Computed values

perovskite LaScO3, stress-free, space group Pnma, pseudocubic axes a ≤ b ≤ c
functional: PBEsol on r²SCAN+rVV10 geometries
remark: this method missed its lab check
optical permittivity along a: 4.99
optical permittivity along b: 5.13
optical permittivity along c: 5.13

gaseous SiFI3, name: fluorotriiodosilane
functional: binary-encounter-Bethe (BEB) theory on Hartree-Fock orbitals with an ωB97M-V threshold
remark: not checked against measurements
peak total electron-impact ionization cross section: 17.9 Å²
electron energy at the peak of the ionization cross section: 60 eV

diamond cubic Si (Fd-3m, no. 227), pair made of a C substitutional and the Cr interstitial, charge 0, Cs symmetry, local vibrational mode: the 2nd highest of 2 found about its light atoms
functional: r²SCAN
remark: further local modes may be missing
isotope shift of the harmonic wavenumber (¹³C in place of ¹²C at the defect's C): -19.1 cm-1

NH2/NH-terminated amorphous Si3N4 (4.3 NH2/nm², 4.3 NH/nm²), bis(ethylcyclopentadienyl)ruthenium adsorbed on a full inhibitor layer of benzotriazole (bound by benzotriazole + NH2* → C6H4N3* + NH3; 3.4 per nm²), less one molecule per cell,, 1.16 nm² cell
functional: optB88-vdW//r²SCAN+rVV10
remark: not checked against measurements; one patch of a glass that a learned potential made; the slab has a lower form
molecular adsorption energy (negative if bound): -1.38 eV

Au1 In1 Li2 (F-43m, no. 216)
functional: RPBE
lattice constant a: 6.622 Å
lab value: a = 6.466 Å (diffraction)

atomic Ir adsorbed on Ir(111) precovered with 7.8 O per nm², 1.03 nm² cell
functional: rev-vdW-DF2
net Bader charge on the adsorbate: 0.84 e
work function change on adsorption: -0.23 eV
highest harmonic wavenumber of the adsorbate: 251 cm-1

clean MgO(100) surface, Si atom (bonded to 3 H and N, and to O of the surface) of intact adsorbed trisilylamine, coverage 0.71 per nm²
functional: HSE06 ΔSCF on r²SCAN+rVV10 geometries
remark: its lab check passed, but had no case like this; at best metastable, as a reacted form is lower
core-level Si 2p3/2 binding energy (from the vacuum level of the adsorbate-free surface, calibrated to one measured line): 105.58 eV

vacancy of As in free-standing monolayer arsenene (buckled honeycomb)
functional: HSE
most stable charge with Fermi level in mid gap: 0.00 e
highest stable charge: 1 e
lowest stable charge: -1 e

bond scission of adsorbed SiCl2CH3 that gives SiClCH3* and Cl* on molybdenum (110)
functional: RPBE//rev-vdW-DF2
remark: not checked against measurements
reaction energy (each species adsorbed separately): -0.45 eV

non-crystalline HfO2 with 6.7 surface OH groups per square nanometer, reaction GeH4 → GeH3* + H* (with the H going to the surface's O), 1.19 nm² cell, gas at 10 Pa
functional: transition-state theory on HSE06-D3(BJ)//r²SCAN+rVV10
remark: r2SCAN+rVV10 missed its lab check on sticking probabilities; a by-product's leaving isn't counted; one patch of a glass that a learned potential made; other bonds change too; the product can fall back, so it assumes a further step that takes 1 s; with estimated vibrations
log10 of the net rate per site in s⁻¹, ignoring competing reactions (150 °C): -16.6
log10 of the net rate per site in s⁻¹, ignoring competing reactions (250 °C): -16.0
log10 of the net rate per site in s⁻¹, ignoring competing reactions (350 °C): -15.6
log10 of the net rate per site in s⁻¹, ignoring competing reactions (450 °C): -15.3

low-density amorphous InGaZnO4 (4.75 g/cm³), H atom (neighbours Zn at 1.55 Å (which has 3 O); nearest O at 2.53 and 2.91 Å) at an O vacancy holding one H (charge -1; as H on metal; the missing O was bonded to 2 In and 1 Zn; nearest metals In at 2.1 Å, In at 2.1 Å, Zn at 2.2 Å, Zn at 2.7 Å and Zn at 3.6 Å)
functional: LAK on r²SCAN geometries
remark: such values missed their lab check, which had only other elements; a learned potential made the glass; metals trap two of the electrons, and in HSE06 such forms are almost never as stable as charge +1
quadrupole coupling C_Q of ²H: 0.071 MHz
field-gradient asymmetry η: 0.06

the reaction cyclo[CH(CH2CH3)CH2CH2CH2CH2]* → cyclo[C(CH2CH3)CH2CH2CH2CH2]* + H* on Al/Ni-terminated NiAl(110)
functional: rev-vdW-DF2
remark: not checked against measurements
reaction energy (each species adsorbed separately): 0.88 eV

surface decomposition of WCl5* to WCl4* + Cl* on the Si termination of tetragonal-phase WSi2(112)
functional: r²SCAN+rVV10//rev-vdW-DF2
remark: the same calculation in rev-vdW-DF2 missed its lab check; a reactant or product has no intact minimum; further bonds break past the saddle
activation barrier from the adsorbed reactant: 0.07 eV
energy of the transition state relative to the gas-phase reactant: -3.12 eV

ZB InP, In-site vacancy, net spin 2 μB at charge -1 and 1 μB at charge -2
functional: r²SCAN
remark: the same atoms are lower as another defect; the spin is unsure; this method missed its lab check
transition level above valence band (-1/-2): 0.46 eV
transition level below conduction band (-1/-2): 0.57 eV

TS1 (Si(CH2SiH3)(OH)2-NHSiH3 + H3PO4, Si–N cleavage, SiCN cluster model, aq.), 3 further explicit waters, etchant at 1 mol/L, associative path; at this point: Si-O forms
functional: B3LYP-D4/C-PCM
Si-N distance (bond to the leaving group): 1.882 Å
magnitude of the imaginary frequency: 39 cm-1
Si-O distance (forming bond): 2.550 Å
angle between the forming bond and the bond to the leaving group: 171 degrees

bond scission of adsorbed CH3CH2CHCH2 that gives CH3CHCHCH2* and H* on rhodium (211)
functional: optB88-vdW//rev-vdW-DF2
remark: the same calculation in rev-vdW-DF2 missed its lab check
activation barrier from the adsorbed reactant: 0.15 eV
energy of the transition state relative to the gas-phase reactant: -1.58 eV

amorphous In-Ga-Zn oxide (In:Ga:Zn = 5:1:6), Zn atom (bonded to 4 O and 1 H; to 5 O without the defect; 1.77 Å from the defect) at interstitial H (charge -1; as H on metal; nearest metals Zn at 1.7 Å, Zn at 1.8 Å, In at 2.6 Å, In at 2.9 Å and Ga at 3.0 Å)
functional: r²SCAN
remark: such values missed their lab check; a learned potential made the glass; usually not the lowest form at this charge
quadrupole coupling C_Q of ⁶⁷Zn: 13.0 MHz
field-gradient asymmetry η: 0.73

dissociative attachment process e + MoF2Cl2 → F + MoFCl2⁻ in the gas phase
functional: B2GP-PLYP-D3(BJ)//ωB97X-D3(BJ)
remark: not checked against measurements
thermochemical threshold energy at 0 K: 2.54 eV

gaseous AgCl, name: silver monochloride
functional: ωB97M-V//ωB97X-D3(BJ)
Cl 3p share of the orbital emptied by vertical ionization: 93 %
Ag 4d share of the orbital emptied by vertical ionization: 6 %
root-mean-square radius of the orbital emptied by vertical ionization: 1.3 Å

wurtzite-structured ZnO(10-10) with no adsorbates, reaction MoO2Cl* → MoO2* + Cl* (further dissociation; following MoO2Cl2 → MoO2Cl* + Cl*; the grafted Mo is bonded to two O of the surface), 1.34 nm² cell
functional: r²SCAN+rVV10
Cl-Zn distance at the transition state (a bond that the reaction forms): 3.19 Å
Mo-Cl distance at the transition state (a bond that the reaction breaks): 3.44 Å
lower bound on the transition state's imaginary frequency: 74 cm-1

bare W(110) vs. β-Si3N4(0001) (6.0 nm⁻² OH, 6.0 nm⁻² NH), initial uptake of tetrakis(dimethylamido)hafnium after the inhibitor acetic acid (100 Pa; a layer with a one-molecule gap in each cell wherever it stays), precursor at 10 Pa
functional: transition-state theory on rev-vdW-DF2//r²SCAN+rVV10 (no better than guessing on published processes)
remark: this method missed its lab check on sticking probabilities; first steps on ideal surfaces, not a film's selectivity; the slab has a lower form; this approach missed its lab check on selectivity; uptake on W(110) is rough
log10 of the uptake rate on W(110) over that on hydroxylated Si3N4 (150 °C): -32.1
log10 of the uptake rate on W(110) over that on hydroxylated Si3N4 (250 °C): -28.0
log10 of the uptake rate on W(110) over that on hydroxylated Si3N4 (350 °C): -24.9

amorphous In-Ga-Zn oxide (In:Ga:Zn = 2:1:2), O atom (bonded to 3 In and 1 Ga; 3.12 Å from the defect) at an O vacancy (charge 0; the missing O was bonded to 3 In and 1 Ga; nearest metals Ga at 1.8 Å, In at 2.0 Å, In at 2.4 Å, In at 2.5 Å and Ga at 3.5 Å)
functional: r²SCAN
remark: not checked against measurements; a learned potential made the glass; with the core hole its sign may differ
initial-state O 1s binding-energy shift (relative to its element's mean in the defect-free film): 0.31 eV
initial-state O 1s binding-energy shift (relative to the same atom without the defect): 0.04 eV

a-In–Ga–Zn–O with cation ratio In:Ga:Zn = 4:1:1, O vacancy holding one H (charge 0; as H on metal; the missing O was bonded to 3 In and 1 Ga; nearest metals In at 2.1 Å, In at 2.4 Å, Ga at 2.6 Å, In at 3.0 Å and In at 3.0 Å)
functional: HSE06 on r²SCAN geometries
remark: not checked against measurements; a learned potential made the glass; this form is never the stable one in HSE06
standard deviation of the whole ESR pattern from In, Ga and H hyperfine splittings: 82.7 mT
standard deviation of the whole ESR pattern from In, Ga and H hyperfine splittings (without the nucleus that adds most): 39.8 mT
participation ratio of the spin (as a share of a cell of about 170 atoms): 0.035

polar orthorhombic (Pca21) HfO2 with Ba on 3.12% of the cation sites and compensating vacancies on 1.56% of the O sites, (111) film at +2% biaxial strain, one quasi-random Hf31BaO63 cell
functional: GGA-PBEsol
remark: not checked against measurements
lattice constant a: 5.296 Å
lattice constant b: 5.063 Å
lattice constant c: 5.099 Å

O vacancy in the vicinity of the a-InGaZn4O7/a-Al2O3 interface, 2.6 Å into the amorphous InGaZn4O7 from interface 2, at a site bonded to 3 In, Fermi level at the VBM of amorphous InGaZn4O7, against O2 molecules
functional: r²SCAN
remark: one site in one model; not converged with the cell's size; a lower structure may be missing; not checked against measurements
formation energy (charge +2): 0.87 eV

a single Ru adatom on Cu(111) with Bi in a quarter of its top layer
functional: transition-state theory on RPBE with r²SCAN+rVV10's prefactor
remark: not checked against measurements; the adatom is metastable, as it's lower once it enters or rearranges the surface; the saddle is unconfirmed; functionals disagree on its spin; the added element's arrangement is assumed
rate per path of hopping in the easiest direction (25 °C): 760 s⁻¹
rate per path of hopping in the easiest direction (100 °C): 62000 s⁻¹
rate per path of hopping in the easiest direction (250 °C): 9.5e+06 s⁻¹
rate per path of hopping in the easiest direction (400 °C): 1.5e+08 s⁻¹

interstitial fluorine at the commensurate interface between Ru(0001) and silicon-terminated CoSi2(111), one solute atom per 0.86 nm², matched at 7:13 surface cells, rotated by 5.2°, Ru strained by 2% and 2%
functional: RPBE
remark: the same calculation in r2SCAN missed its lab check; an idealized interface, with no sites tried inside the Ru; the conductor would break within itself first
Rice-Wang change in the work of separation per solute atom (negative if embrittling) (solute on the Ru fracture surface): -2.46 eV

cleavage of the Si–C bond in Si(OH)2F-CH3, a molecular model of low-k organosilicate glass, by the OH⁻ ion in water, 3 further explicit waters, etchant at 1 mol/L, associative path
functional: ωB97M-V/SMD//B3LYP-D4
remark: this method missed its lab check
gas-phase electronic part of the Gibbs energy barrier at 25 °C: 142.8 kJ/mol
continuum solvation part of the Gibbs energy barrier at 25 °C: -3.2 kJ/mol
zero-point part of the Gibbs energy barrier at 25 °C: -8.9 kJ/mol
thermal enthalpy part of the Gibbs energy barrier at 25 °C: -1.9 kJ/mol
entropic (-TΔS) part of the Gibbs energy barrier at 25 °C: 6.4 kJ/mol

isolated Mg⁰–Xe⁰ atom pair, lowest electronic state found, head-on collision, by centre-of-mass energy
functional: scalar-relativistic Hartree-Fock
remark: not checked against measurements
distance of closest approach (at 1000 eV): 0.541 Å
distance of closest approach (at 3000 eV): 0.3612 Å

a-In–Ga–Zn–O with cation ratio In:Ga:Zn = 2:1:1, O atom (bonded to 1 In, 1 Ga and 1 Zn; 3.80 Å from the defect) at interstitial H (charge -1; as H on metal; nearest metals Ga at 1.7 Å, Ga at 1.7 Å, Ga at 2.8 Å, Ga at 3.1 Å and Zn at 3.3 Å)
functional: r²SCAN
remark: such values missed their lab check; a learned potential made the glass; usually not the lowest form at this charge
quadrupole coupling C_Q of ¹⁷O: 5.31 MHz
field-gradient asymmetry η: 0.52

wurtzite BeO with Mg on 25% of the cation sites, stress-free, one quasi-random Be36Mg12O48 cell
functional: r²SCAN+rVV10
volume per cation site: 15.77 Å³
c/a ratio: 1.584
mean internal parameter u: 0.3846

gas-phase reaction Rh(CO)4 → Rh(CO)3 + CO
functional: ωB97M-V//PBE0-D3(BJ)
remark: not checked against measurements
bond dissociation enthalpy at 298 K: 80.3 kJ/mol
Gibbs energy of reaction at 298 K and 1 bar: 32 kJ/mol
Gibbs energy of reaction at 500 K and 1 bar: -2 kJ/mol
Gibbs energy of reaction at 700 K and 1 bar: -35 kJ/mol